| Compound | Symmetry | System | Theory | Theoretical direct gap Eg,dir [eV] | observed |
|---|---|---|---|---|---|
| Na₂ThP₂ | P-3m1 | (11-20)-oriented surface, 10.9 Å film | HSE06 | 1.737 | - |
| Cu₂TeCl₆ | R-3 | two-dimensional (2D) nanosheet, 1 layer | HSE06+D3 | 2.993 | - |
| Al₂Si₂O₇ | P2₁/c | (010)-oriented surface, 4.7 Å film | r2SCAN | 4.691 | - |
| wurtzite boron phosphide | - | (10-10)-oriented surface, 16.5 Å film | HSE06@PBE | 2.184 | BP (F-43m): smallest direct gap 4.25 eV (film, photo- and electroreflectance) |